Relaxed structures from a DFT study of Rh on Ba's site in BaTiO3 (R3m)

They can include metastable forms and reference structures, such as a clean host or a free molecule. Learned potentials proposed many of the starting structures, and made any amorphous part.

A periodic cell (Ba11O36RhTi12, charge +1), relaxed in r2SCAN with forces of up to 0.43 eV/Å left:
60
Lattice="-5.6797 6.5584 -4.6628 2.8399 8.198 4.6628 5.6797 6.5584 -4.6628" pbc="T T T"
Ba 0.032 9.836 -6.967
O -2.845 9.826 -6.871
O 2.883 9.796 -6.898
O -1.433 12.286 -6.914
O 1.394 12.288 -6.877
O -0.012 14.757 -6.858
Ti 0.004 13.114 -5.986
Ti -2.702 8.269 -5.859
Ti 2.849 8.201 -5.821
Ba 2.84 11.5 -4.658
Ba 0.029 6.554 -4.64
O -1.528 8.952 -4.575
O 1.365 9.006 -4.597
O -0.038 11.41 -4.587
O 4.233 13.94 -4.574
O 1.442 13.952 -4.568
Ba 0.02 16.395 -4.647
O 2.835 16.382 -4.592
O 2.786 6.522 -4.548
O 4.144 9.093 -4.488
Ti 5.57 9.77 -3.588
Ti 2.844 14.687 -3.571
Ti 2.981 4.991 -3.545
Ti 0.087 9.906 -3.478
O -1.379 15.612 -2.36
Ba 0.002 3.332 -2.348
O -1.429 5.796 -2.293
Ba -2.881 8.178 -2.349
Ba 2.829 8.186 -2.307
O 1.385 10.64 -2.316
O -4.173 10.713 -2.265
Ba 0.028 13.111 -2.334
O 2.855 13.111 -2.26
Ba 5.745 13.123 -2.279
O 1.379 5.769 -2.211
O -0.013 8.176 -2.222
O -1.45 10.711 -2.245
O 4.233 10.672 -2.222
O 1.437 15.591 -2.223
O 4.404 15.581 -2.248
O -2.72 13.328 -1.984
Ti -0.039 6.55 -1.273
Ti 2.95 11.519 -1.153
Ti -2.82 11.419 -1.142
Rh -2.344 15.045 -0.788
O -0.374 14.683 -0.055
O 1.158 2.188 -0.041
Ba 2.829 4.916 0.02
Ba 0.004 9.82 0.01
O 4.218 12.278 0.046
O -0.001 4.82 0.093
O 4.197 7.353 0.082
O 2.783 9.827 0.072
O 7.039 12.266 0.101
O 1.34 12.373 0.059
O 1.423 7.378 0.179
O -1.402 12.169 0.157
Ti 2.851 8.18 1.054
Ti -0.094 13.053 1.079
O 1.646 9.04 2.71

A periodic cell (Ba11O36RhTi12, charge +3), relaxed in r2SCAN with forces of up to 0.12 eV/Å left:
60
Lattice="-5.6797 6.5584 -4.6628 2.8399 8.198 4.6628 5.6797 6.5584 -4.6628" pbc="T T T"
Ba 0.06 9.881 -6.98
O 2.783 9.894 -7.034
O -1.439 12.289 -6.933
O 1.412 12.392 -6.912
O -0.045 14.783 -6.829
Ti 0.029 13.142 -5.971
Ti -2.622 8.276 -5.881
O -4.602 8.312 -4.659
O 2.801 6.531 -4.613
Ba 0.046 6.569 -4.642
O -1.533 9.006 -4.571
O 1.325 9.024 -4.589
O 4.122 9.061 -4.578
O -0.003 11.445 -4.606
Ba -2.825 11.479 -4.633
Ba 2.829 11.49 -4.643
O 4.247 13.915 -4.579
O 1.474 14 -4.573
Ba 0.029 16.388 -4.636
O 2.925 16.49 -4.596
Ti 3.003 4.983 -3.515
Ti 5.436 9.77 -3.501
Ti 0.118 9.917 -3.515
Ti 2.903 14.675 -3.519
Ti -2.721 4.845 -3.398
Ba 0.084 13.077 -2.385
Ba 0.031 3.24 -2.271
O -1.436 5.738 -2.31
Ba -2.859 8.203 -2.312
Ba 2.811 8.181 -2.32
O 1.399 10.625 -2.299
O 4.247 10.634 -2.282
O -4.168 10.706 -2.261
O 2.857 13.111 -2.272
Ba 5.716 13.078 -2.291
O 1.459 15.637 -2.268
O 4.306 15.578 -2.262
O 2.772 3.26 -2.208
O 1.37 5.76 -2.237
O -0.025 8.142 -2.212
O -1.442 10.789 -2.212
O -1.393 15.47 -2.212
O -2.779 13.432 -1.933
Ti 0.043 6.581 -1.237
Ti -2.855 11.373 -1.151
Ti 5.733 16.243 -1.167
Ti 2.903 11.536 -1.099
Rh -1.959 14.653 -0.533
O -0.061 14.717 -0.058
Ba 0.016 9.812 0.012
O 1.376 12.294 0.043
O 4.189 12.263 0.021
O -1.557 12.756 0.049
O 0.065 4.706 0.087
O 1.417 7.334 0.138
O 4.181 7.356 0.119
O 2.853 9.811 0.089
O 6.997 12.258 0.115
Ti 2.827 8.194 1.059
O 1.397 9.098 2.418

A periodic cell (Ba11O36RhTi12, charge +3, atomic moments summing to 1.9 μB), relaxed in r2SCAN with forces of up to 0.34 eV/Å left:
60
Lattice="-5.6797 6.5584 -4.6628 2.8399 8.198 4.6628 5.6797 6.5584 -4.6628" pbc="T T T"
Ba 0.015 9.838 -6.958
O 2.904 9.806 -6.919
O -2.837 9.86 -6.909
O -1.432 12.294 -6.94
O 1.407 12.271 -6.896
O 0.008 14.747 -6.889
Ti 0.016 13.119 -6.02
Ti -2.687 8.35 -5.894
Ti 2.718 8.205 -5.689
Ba 0.034 16.414 -4.678
Ba -0.01 6.55 -4.633
O 2.779 6.551 -4.57
O -1.56 8.947 -4.574
O 1.378 8.983 -4.624
O -0.038 11.388 -4.584
Ba 2.816 11.51 -4.642
O -1.449 13.902 -4.617
O 4.23 13.944 -4.579
O 1.449 13.96 -4.576
O 2.83 16.383 -4.599
O 4.13 9.118 -4.482
Ti 5.528 9.806 -3.571
Ti 2.849 14.685 -3.584
Ti 2.995 5 -3.549
Ti 0.033 9.95 -3.414
Ba 0.008 3.364 -2.351
Ba -2.885 8.175 -2.352
O -1.378 15.615 -2.369
O -1.44 5.79 -2.309
Ba 2.819 8.198 -2.304
O 1.388 10.629 -2.315
O -4.148 10.729 -2.259
O -1.426 10.697 -2.253
Ba 0.063 13.085 -2.344
O 2.863 13.108 -2.259
Ba 5.735 13.117 -2.282
O 1.378 5.776 -2.223
O -0.014 8.175 -2.232
O 4.25 10.671 -2.227
O 1.397 15.586 -2.213
O 4.417 15.594 -2.248
O -2.647 13.366 -1.971
Ti -0.049 6.544 -1.292
Ti 2.955 11.557 -1.151
Ti -2.814 11.398 -1.107
Rh -2.313 15.05 -0.826
O 1.133 2.168 -0.111
O -0.594 14.641 -0.09
Ba 2.827 4.921 0.019
Ba 0.015 9.792 0.026
O 4.224 12.287 0.037
O 1.346 12.376 0.049
O 0.003 4.823 0.088
O 2.796 9.81 0.108
O 7.059 12.3 0.082
O 1.438 7.369 0.197
O -1.393 12.129 0.161
Ti 2.902 8.154 0.975
Ti -0.076 12.909 1.182
O 1.772 9.013 2.928

A periodic cell (Ba11O36RhTi12, charge -1), relaxed in r2SCAN:
60
Lattice="-5.6797 6.5584 -4.6628 2.8399 8.198 4.6628 5.6797 6.5584 -4.6628" pbc="T T T"
Ba -0.027 9.841 -6.955
O -2.859 9.798 -6.866
O 2.816 9.835 -6.894
O -1.446 12.305 -6.886
O 1.406 12.31 -6.854
O -0.016 14.777 -6.884
O 1.453 17.253 -6.874
Ti -0.008 13.119 -6.01
Ba 2.848 11.47 -4.654
O 2.781 6.537 -4.594
O 1.375 9.018 -4.555
O 4.246 9.066 -4.587
O -0.013 11.413 -4.6
Ba -2.845 11.48 -4.634
O 1.484 13.982 -4.594
O 4.253 13.979 -4.562
Ba 0.009 16.385 -4.624
O 2.838 16.391 -4.555
O -1.411 9.027 -4.549
O -2.871 6.664 -4.45
Ti 0.008 9.797 -3.568
Ti 5.671 9.755 -3.601
Ti 2.884 14.773 -3.558
Ba 0.214 12.993 -2.514
Ba -0.014 3.28 -2.307
Ba -2.866 8.227 -2.294
Ba 2.85 8.183 -2.349
Ba 5.699 13.118 -2.308
O -1.415 5.76 -2.226
O 1.377 5.769 -2.228
O -0.014 8.187 -2.23
O 1.475 10.644 -2.229
O -1.452 10.731 -2.21
O 4.247 10.666 -2.219
O 2.88 13.085 -2.237
O 1.344 15.569 -2.21
O 4.25 15.597 -2.238
Ti -0.004 6.535 -1.227
Ti -2.857 11.48 -1.188
Ti 2.907 11.452 -1.212
Ti -0.021 16.406 -1.18
Ti 5.733 16.362 -1.239
Rh -1.65 14.075 -0.793
Ba 0.009 9.86 0.002
Ba 2.828 14.736 0.006
O 1.413 2.549 0.103
O -0.018 4.915 0.1
O 1.447 7.396 0.097
O 4.223 7.408 0.123
O 2.843 9.835 0.103
O 4.248 12.304 0.107
O 7.011 12.258 0.105
O 1.311 12.361 0.08
O -1.534 12.277 0.203
Ti 2.826 8.199 1.105
Ti -0.049 13.13 1.131
Ti 5.74 13.16 1.063
O 1.332 9.07 2.351
O 2.759 6.618 2.484
O 4.176 9.069 2.488

A periodic cell (Ba11O36RhTi12, atomic moments summing to 0.9 μB), relaxed in r2SCAN with forces of up to 0.21 eV/Å left:
60
Lattice="-5.6797 6.5584 -4.6628 2.8399 8.198 4.6628 5.6797 6.5584 -4.6628" pbc="T T T"
Ba -0.01 9.841 -6.958
O -2.851 9.82 -6.881
O 2.823 9.853 -6.91
O -1.444 12.308 -6.889
O -0.01 14.778 -6.892
O 1.46 17.258 -6.879
O 1.404 12.315 -6.849
Ti -0.01 13.121 -6.002
Ti -2.827 8.256 -5.863
O 2.789 6.549 -4.607
O -1.427 9.011 -4.552
O 1.372 9.028 -4.556
O 4.243 9.063 -4.597
O -0.023 11.419 -4.582
Ba -2.835 11.489 -4.633
Ba 2.835 11.475 -4.634
O 1.477 13.986 -4.577
O 4.242 13.974 -4.563
Ba 0.006 16.383 -4.634
O 2.84 16.403 -4.568
O -2.939 6.567 -4.548
Ti 5.669 9.746 -3.613
Ti 0.023 9.809 -3.56
Ti 2.883 14.731 -3.546
Ba 0.174 13.015 -2.47
Ba 0.004 3.279 -2.308
Ba -2.862 8.185 -2.322
Ba 2.848 8.183 -2.347
Ba 5.713 13.104 -2.316
O -1.426 5.764 -2.245
O 1.377 5.773 -2.235
O -0.015 8.184 -2.23
O -1.46 10.718 -2.2
O 1.461 10.656 -2.228
O 4.237 10.673 -2.229
O 2.871 13.106 -2.24
O -2.828 13.191 -2.156
O 1.342 15.592 -2.214
O 4.265 15.6 -2.24
Ti 0.008 6.529 -1.23
Ti -2.855 11.392 -1.16
Ti 2.91 11.457 -1.22
Ti 5.746 16.316 -1.213
Rh -1.823 14.179 -0.722
Ba 0.01 9.831 0
Ba 2.83 14.74 0.007
O 1.416 2.544 0.1
O -0.019 4.915 0.086
O 1.451 7.392 0.105
O 4.226 7.421 0.121
O 2.838 9.842 0.09
O 1.317 12.348 0.101
O 4.253 12.311 0.09
O 7.021 12.273 0.096
O -1.511 12.326 0.195
Ti 2.835 8.219 1.08
Ti 5.752 13.16 1.061
Ti -0.002 13.042 1.211
O 1.343 9.063 2.361
O 4.173 9.093 2.489

A periodic cell (Ba11O36RhTi12, charge +2, atomic moments summing to 0.9 μB), relaxed in r2SCAN with forces of up to 0.46 eV/Å left:
60
Lattice="-5.6797 6.5584 -4.6628 2.8399 8.198 4.6628 5.6797 6.5584 -4.6628" pbc="T T T"
Ba 0.03 9.831 -6.954
O -2.848 9.834 -6.884
O 2.894 9.808 -6.904
O -1.436 12.287 -6.919
O 1.394 12.284 -6.883
O -0.011 14.751 -6.864
Ti 0.007 13.115 -5.994
Ti -2.688 8.292 -5.891
Ti 2.824 8.199 -5.785
Ba 2.83 11.498 -4.654
Ba 0.031 16.402 -4.666
O 2.79 6.53 -4.558
Ba 0.018 6.559 -4.64
O -1.556 8.936 -4.574
O 1.369 8.994 -4.604
O -0.042 11.396 -4.588
O 1.449 13.95 -4.57
O 4.235 13.938 -4.575
O 2.835 16.381 -4.603
O 1.367 18.83 -4.56
O 4.131 9.102 -4.479
Ti 5.55 9.785 -3.578
Ti 2.85 14.676 -3.576
Ti 2.992 4.997 -3.548
Ti 0.088 9.91 -3.467
Ba 0.004 3.355 -2.355
Ba -2.891 8.175 -2.356
O -1.435 5.799 -2.301
Ba 2.827 8.186 -2.311
O 1.388 10.638 -2.319
O -4.165 10.721 -2.264
Ba 0.046 13.095 -2.347
O 2.862 13.117 -2.265
Ba 5.754 13.117 -2.274
O 4.42 15.584 -2.25
O 1.378 5.776 -2.214
O -0.016 8.178 -2.223
O -1.447 10.719 -2.245
O 4.242 10.675 -2.228
O 1.429 15.59 -2.23
O -2.666 13.385 -1.893
Ti -0.047 6.548 -1.282
Ti 2.962 11.541 -1.165
Ti -2.812 11.377 -1.112
Rh -2.335 15.026 -0.793
O 1.111 2.151 -0.072
O -0.486 14.648 -0.098
Ba 2.831 4.925 0.028
Ba 0.004 9.81 0.01
O 4.215 12.284 0.038
O 0.002 4.813 0.087
O 4.206 7.361 0.083
O 2.79 9.833 0.067
O 1.335 12.385 0.053
O 1.432 7.384 0.206
O -1.402 12.139 0.174
Ti 2.868 8.217 1.007
Ti -0.094 12.982 1.125
O 4.29 9.058 2.309
O 1.692 9.059 2.763

A periodic cell (Ba11O36RhTi12, atomic moments summing to 1 μB), relaxed in r2SCAN with forces of up to 0.19 eV/Å left:
60
Lattice="-5.6797 6.5584 -4.6628 2.8399 8.198 4.6628 5.6797 6.5584 -4.6628" pbc="T T T"
O -2.839 9.872 -6.864
Ba -0.056 9.867 -6.88
O 1.438 12.289 -6.865
O 0.007 14.803 -6.859
O 2.844 9.787 -6.847
O -1.423 12.319 -6.776
O 1.499 17.313 -6.81
Ti -0.085 13.057 -5.792
Ti -3.036 8.204 -5.713
Ti 2.711 8.267 -5.743
O -2.805 6.567 -4.552
Ba -0.048 6.572 -4.575
O 1.429 9.009 -4.563
O -4.247 9.066 -4.553
O 0.01 11.522 -4.552
Ba 2.774 11.489 -4.555
O -1.407 13.98 -4.552
O 4.269 13.953 -4.607
O 2.946 6.595 -4.456
O -1.396 9.062 -4.509
O 4.251 9.078 -4.527
O 1.457 13.995 -4.524
O 2.855 16.414 -4.517
O 1.494 18.928 -4.508
Ti -3.016 5.026 -3.472
Ti 5.538 9.684 -3.407
Ti -0.125 9.806 -3.369
Ti 2.7 14.845 -3.428
Ti 2.701 4.928 -3.346
Ba 5.464 13.012 -2.391
Ba -0.082 3.273 -2.213
O -1.416 5.773 -2.221
O 1.424 5.757 -2.248
Ba -2.918 8.205 -2.239
O 0.003 8.235 -2.241
Ba 2.801 8.195 -2.244
O 4.272 10.631 -2.239
O -1.397 10.666 -2.207
O 1.443 10.672 -2.187
O 2.82 13.09 -2.201
O -2.684 13.154 -2.166
Ba -0.02 13.153 -2.246
O -1.35 15.647 -2.235
O 1.458 15.585 -2.232
O 4.311 15.56 -2.177
Ti -0.157 6.514 -1.067
Ti -2.863 11.517 -1.1
Ti 2.706 11.528 -1.101
Rh 7.541 14.145 -0.71
O -0.004 4.965 0.045
Ba 2.778 4.923 0.116
Ba -0.028 9.832 0.114
Ba 5.638 9.885 0.081
O -1.349 12.267 0.148
O 1.447 12.291 0.096
O 4.313 12.347 0.138
O 1.478 7.416 0.174
O 2.839 9.837 0.16
Ti 2.841 8.219 1.151
O 1.491 8.96 2.544

A periodic cell (Ba25O78RhTi26, charge +1), relaxed in r2SCAN with forces of up to 0.13 eV/Å left:
130
Lattice="-2.8399 11.4772 -4.6628 -8.5196 -1.6396 -9.3255 -5.6797 6.5584 9.3255" pbc="T T T"
O -9.905 4.126 -11.555
O -9.959 9.003 -11.528
Ti -11.374 9.826 -10.649
Ba -8.524 8.199 -9.296
O -8.485 3.192 -9.223
O -9.952 5.735 -9.213
O -11.359 8.16 -9.215
O -12.812 10.668 -9.215
O -9.898 10.675 -9.223
O -7.107 10.666 -9.228
O -14.195 13.088 -9.229
Ti -8.512 11.456 -8.253
Ti -8.613 1.575 -8.228
Ti -11.344 6.567 -8.232
Ba -8.508 4.909 -6.987
Ba -11.34 9.838 -6.999
O -8.54 -0.01 -6.868
O -7.031 2.435 -6.933
O -9.937 2.469 -6.88
O -11.349 4.886 -6.872
O -5.663 4.898 -6.882
O -12.804 7.395 -6.878
O -9.896 7.399 -6.883
O -7.094 7.398 -6.887
O -8.494 9.827 -6.892
Ba -5.632 9.865 -6.93
O -12.732 12.314 -6.887
O -9.928 12.318 -6.878
Ti -11.347 3.267 -5.904
Ti -5.682 3.262 -5.915
Ti -8.469 8.219 -5.896
Ti -11.329 13.117 -5.91
Ba -11.314 6.577 -4.673
Ba -5.663 6.566 -4.651
Ba -14.178 11.468 -4.661
Ba -8.492 11.475 -4.652
Ba -8.507 1.628 -4.648
O -5.662 1.612 -4.555
O -7.109 4.096 -4.573
O -8.499 6.529 -4.551
O -12.745 9.03 -4.558
O -9.954 9.047 -4.551
O -7.069 9.033 -4.563
O -11.357 11.468 -4.559
O -12.845 14.016 -4.556
O -9.905 4.115 -4.546
O -4.216 4.111 -4.546
O -4.285 9.005 -4.536
O -5.703 11.468 -4.538
O -15.596 13.814 -4.491
O -9.917 13.951 -4.548
Ti -8.484 4.908 -3.584
Ti -2.831 4.906 -3.567
Ti -11.337 9.863 -3.581
Ti -5.593 9.886 -3.587
Ti -14.301 14.705 -3.566
Ba -11.317 3.262 -2.329
Ba -5.646 3.264 -2.32
O -12.702 5.787 -2.339
Ba -14.184 8.235 -2.326
Ba -8.455 8.23 -2.336
Ba -2.856 8.199 -2.3
Ba -11.37 13.137 -2.33
Ba -5.684 13.092 -2.301
O -12.776 15.646 -2.27
O -4.104 0.829 -2.232
O -2.777 3.23 -2.229
O -8.492 3.255 -2.222
O -7.062 5.739 -2.232
O -4.263 5.737 -2.219
O -9.936 5.763 -2.197
O -11.336 8.192 -2.2
O -5.671 8.153 -2.204
O -4.276 10.646 -2.207
O -12.797 10.689 -2.224
O -9.921 10.684 -2.227
O -7.14 10.684 -2.2
O -14.193 13.109 -2.215
O -8.522 13.107 -2.218
Ti -5.665 6.552 -1.251
Ti -11.213 6.642 -1.192
Ti -14.199 11.484 -1.242
Ti -8.519 11.487 -1.241
Ti -2.806 1.647 -1.146
Rh -13.678 5.222 -0.784
O -11.713 4.849 -0.032
Ba -8.486 4.9 0.019
Ba -2.84 4.939 0.015
O -13.017 7.113 -0.027
Ba -5.673 9.841 0.014
Ba -11.36 9.879 0.023
Ba -8.517 14.744 0.009
O -4.278 2.464 0.089
O -5.682 4.884 0.112
O -10.002 7.342 0.121
O -7.16 7.383 0.112
O -4.239 7.387 0.125
O -8.547 9.787 0.113
O -12.755 12.318 0.113
O -9.97 12.32 0.116
O -7.086 12.315 0.128
O -11.372 14.741 0.089
O -1.515 2.548 0.173
Ti -5.675 3.274 1.098
Ti -11.369 13.138 1.087
Ti -5.665 13.116 1.085
Ti -8.471 8.231 1.154
Ba -11.414 6.531 2.324
Ba -5.67 6.552 2.337
Ba -8.522 11.508 2.349
O -7.122 4.127 2.447
O -4.223 4.107 2.429
O -8.515 6.542 2.448
O -9.947 9.023 2.441
O -7.09 9.029 2.412
O -5.682 11.454 2.444
O -7.133 14.019 2.444
O -9.871 14.059 2.426
O -8.383 16.614 2.713
Ti -8.557 4.915 3.414
Ti -5.661 9.85 3.429
Ti -8.494 14.766 3.521
Ba -8.53 8.206 4.677
O -4.289 5.733 4.762
O -7.072 5.757 4.85
O -5.701 8.177 4.759
O -7.118 10.679 4.756
O -8.524 13.104 4.75
Ti -5.655 6.567 5.716
O -6.849 7.394 7.38

A periodic cell (Ba25O78RhTi26, charge +3, atomic moments summing to 1.9 μB), relaxed in r2SCAN:
130
Lattice="-2.8399 11.4772 -4.6628 -8.5196 -1.6396 -9.3255 -5.6797 6.5584 9.3255" pbc="T T T"
O -9.899 4.151 -11.532
O -9.945 9.014 -11.512
Ti -11.375 9.833 -10.645
Ba -8.525 8.206 -9.272
O -8.483 3.233 -9.226
O -9.951 5.751 -9.2
O -11.356 8.166 -9.2
O -12.8 10.677 -9.207
O -9.882 10.692 -9.205
O -7.094 10.672 -9.221
O -14.181 13.093 -9.211
Ti -8.643 1.614 -8.175
Ti -11.34 6.582 -8.221
Ti -8.511 11.467 -8.237
Ba -8.502 4.937 -6.966
Ba -11.332 9.845 -6.989
O -8.525 0.001 -6.877
O -7.032 2.443 -6.936
O -9.905 2.48 -6.876
O -11.338 4.886 -6.857
O -5.655 4.903 -6.862
O -12.809 7.397 -6.85
O -9.892 7.415 -6.868
O -7.09 7.418 -6.873
O -8.483 9.84 -6.879
Ba -5.631 9.868 -6.909
O -12.724 12.317 -6.866
O -9.927 12.327 -6.86
Ti -11.338 3.285 -5.892
Ti -5.68 3.266 -5.913
Ti -8.464 8.234 -5.882
Ti -11.322 13.122 -5.899
Ba -11.29 6.592 -4.675
Ba -8.499 1.64 -4.635
O -7.116 4.107 -4.563
Ba -5.673 6.571 -4.639
Ba -14.17 11.454 -4.639
Ba -8.507 11.482 -4.626
O -5.659 1.619 -4.544
O -9.9 4.126 -4.531
O -4.213 4.118 -4.522
O -8.507 6.54 -4.53
O -12.751 9.031 -4.549
O -4.28 9.04 -4.534
O -9.959 9.064 -4.54
O -7.064 9.052 -4.546
O -11.363 11.486 -4.539
O -5.704 11.496 -4.526
O -15.604 13.788 -4.456
O -9.916 13.966 -4.517
O -12.867 14.058 -4.529
Ti -8.478 4.916 -3.57
Ti -11.323 9.886 -3.569
Ti -5.592 9.892 -3.58
Ti -2.843 4.874 -3.534
Ti -14.305 14.58 -3.448
Ba -11.282 3.235 -2.312
Ba -5.678 3.284 -2.305
O -12.703 5.802 -2.344
Ba -8.441 8.247 -2.319
Ba -2.88 8.195 -2.273
Ba -14.195 8.281 -2.315
Ba -11.37 13.13 -2.296
Ba -5.691 13.105 -2.269
O -12.774 15.656 -2.257
O -4.082 0.849 -2.21
O -2.768 3.249 -2.215
O -8.492 3.265 -2.201
O -4.275 5.743 -2.205
O -9.98 5.765 -2.164
O -7.071 5.752 -2.212
O -11.336 8.234 -2.206
O -5.671 8.162 -2.194
O -12.806 10.704 -2.2
O -9.924 10.696 -2.219
O -7.136 10.696 -2.182
O -4.267 10.661 -2.192
O -14.189 13.136 -2.203
O -8.515 13.113 -2.204
Ti -5.676 6.566 -1.236
Ti -11.197 6.739 -1.188
Ti -14.201 11.43 -1.177
Ti -8.518 11.495 -1.227
Ti -2.939 1.726 -1.028
Rh -13.65 5.237 -0.815
O -13.041 7.114 -0.077
O -11.943 4.821 -0.047
Ba -8.5 4.927 0.034
Ba -2.867 4.975 0.036
Ba -5.667 9.849 0.027
Ba -8.51 14.724 0.034
O -4.268 2.468 0.081
O -5.688 4.883 0.137
O -10.044 7.34 0.14
O -7.167 7.39 0.127
O -4.24 7.403 0.143
O -8.546 9.789 0.132
Ba -11.341 9.913 0.051
O -12.747 12.336 0.134
O -9.964 12.332 0.135
O -7.076 12.315 0.143
O -11.364 14.756 0.096
O -1.52 2.596 0.206
Ti -5.656 13.123 1.087
Ti -11.358 13.162 1.103
Ti -5.754 3.327 1.179
Ti -8.429 8.267 1.202
Ba -5.669 6.572 2.33
O -7.096 4.12 2.447
O -4.198 4.116 2.442
Ba -11.413 6.547 2.354
O -7.095 9.025 2.427
Ba -8.519 11.509 2.365
O -9.865 14.074 2.446
O -8.504 6.538 2.472
O -9.942 9.025 2.46
O -5.676 11.451 2.462
O -7.128 14.027 2.465
O -8.309 16.671 2.731
Ti -8.59 4.931 3.436
Ti -5.63 9.884 3.457
Ti -8.481 14.69 3.578
O -4.262 5.727 4.749
Ba -8.53 8.21 4.704
O -5.704 8.169 4.814
O -7.123 10.69 4.778
O -8.534 13.118 4.752
O -7.057 5.748 4.889
Ti -5.609 6.529 5.674
O -6.734 7.394 7.608

A periodic cell (Ba25O78RhTi26, charge -1), relaxed in r2SCAN:
130
Lattice="-2.8399 11.4772 -4.6628 -8.5196 -1.6396 -9.3255 -5.6797 6.5584 9.3255" pbc="T T T"
O -9.914 4.119 -11.573
O -9.932 9.015 -11.513
Ti -11.359 9.834 -10.677
Ba -8.517 8.198 -9.315
O -14.182 13.046 -9.283
O -8.521 3.263 -9.244
O -9.958 5.749 -9.234
O -11.36 8.155 -9.232
O -12.799 10.648 -9.249
O -9.893 10.687 -9.227
O -7.101 10.67 -9.236
Ti -8.515 1.556 -8.295
Ti -11.35 6.561 -8.247
Ti -8.487 11.474 -8.243
Ba -8.511 4.903 -7.011
Ba -11.336 9.822 -7.015
Ba -5.65 9.851 -6.98
O -8.516 0.009 -6.898
O -9.971 2.469 -6.917
O -7.056 2.488 -6.886
O -11.361 4.888 -6.902
O -5.664 4.904 -6.901
O -12.792 7.394 -6.898
O -9.901 7.385 -6.89
O -7.108 7.39 -6.898
O -8.507 9.809 -6.904
O -12.708 12.275 -6.912
O -9.933 12.297 -6.89
Ti -11.346 3.263 -5.95
Ti -5.667 3.282 -5.917
Ti -8.484 8.207 -5.903
Ti -11.3 13.084 -5.903
Ba -8.482 1.621 -4.685
Ba -11.336 6.546 -4.658
Ba -5.664 6.564 -4.66
Ba -14.188 11.485 -4.669
Ba -8.493 11.469 -4.658
O -5.662 1.622 -4.564
O -9.858 4.121 -4.614
O -7.089 4.121 -4.568
O -4.219 4.111 -4.571
O -8.499 6.538 -4.559
O -12.748 9.038 -4.576
O -9.962 9.035 -4.57
O -7.079 9.035 -4.571
O -4.321 8.966 -4.577
O -11.357 11.463 -4.569
O -5.708 11.459 -4.604
O -9.937 13.938 -4.564
O -12.872 13.991 -4.591
O -15.717 13.913 -4.473
Ti -8.467 4.926 -3.588
Ti -2.824 4.899 -3.572
Ti -11.353 9.827 -3.578
Ti -5.597 9.878 -3.624
Ti -14.235 14.777 -3.551
Ba -11.128 3.146 -2.516
Ba -5.653 13.099 -2.374
Ba -5.639 3.266 -2.321
Ba -14.192 8.183 -2.318
O -11.357 8.163 -2.252
Ba -8.502 8.207 -2.336
Ba -2.858 8.204 -2.318
Ba -11.371 13.121 -2.334
O -4.228 0.832 -2.24
O -8.466 3.233 -2.244
O -2.83 3.266 -2.247
O -9.995 5.729 -2.228
O -7.084 5.746 -2.239
O -4.283 5.748 -2.236
O -12.84 5.784 -2.184
O -5.681 8.154 -2.22
O -4.266 10.648 -2.233
O -12.799 10.674 -2.246
O -9.919 10.671 -2.237
O -7.131 10.686 -2.232
O -14.199 13.093 -2.243
O -8.523 13.101 -2.228
O -12.76 15.592 -2.244
Ti -2.753 1.592 -1.256
Ti -8.512 11.474 -1.254
Ti -11.359 6.564 -1.205
Ti -5.674 6.558 -1.247
Ti -14.201 11.462 -1.246
Rh -12.993 4.234 -0.804
Ba -8.518 4.909 -0.007
Ba -2.832 4.91 -0.013
Ba -5.678 9.821 -0.008
Ba -11.363 9.853 -0.001
Ba -8.504 14.755 0.009
O -4.303 2.482 0.109
O -1.416 2.502 0.054
O -5.694 4.888 0.097
O -9.908 7.408 0.079
O -7.124 7.387 0.1
O -4.237 7.381 0.103
O -12.758 7.468 0.081
O -8.514 9.817 0.096
O -12.746 12.321 0.092
O -9.957 12.32 0.098
O -7.075 12.299 0.101
O -11.354 14.738 0.092
O -11.376 5.024 0.192
Ti -5.672 3.273 1.084
Ti -8.519 8.201 1.082
Ti -11.347 13.125 1.082
Ti -5.654 13.069 1.057
Ba -11.379 6.576 2.346
Ba -5.676 6.554 2.335
Ba -8.51 11.489 2.337
O -7.129 4.111 2.428
O -4.245 4.116 2.421
O -8.52 6.535 2.419
O -9.947 9.037 2.418
O -7.063 9.034 2.425
O -5.672 11.457 2.416
O -9.897 13.968 2.416
O -7.114 13.999 2.438
O -8.582 16.442 2.48
Ti -8.52 4.918 3.408
Ti -5.666 9.831 3.417
Ti -8.515 14.757 3.461
O -7.057 5.749 4.745
Ba -8.512 8.202 4.66
O -5.654 8.176 4.745
O -8.517 13.082 4.746
O -4.265 5.747 4.789
O -7.105 10.672 4.751
Ti -5.678 6.562 5.753
O -7.148 7.417 7
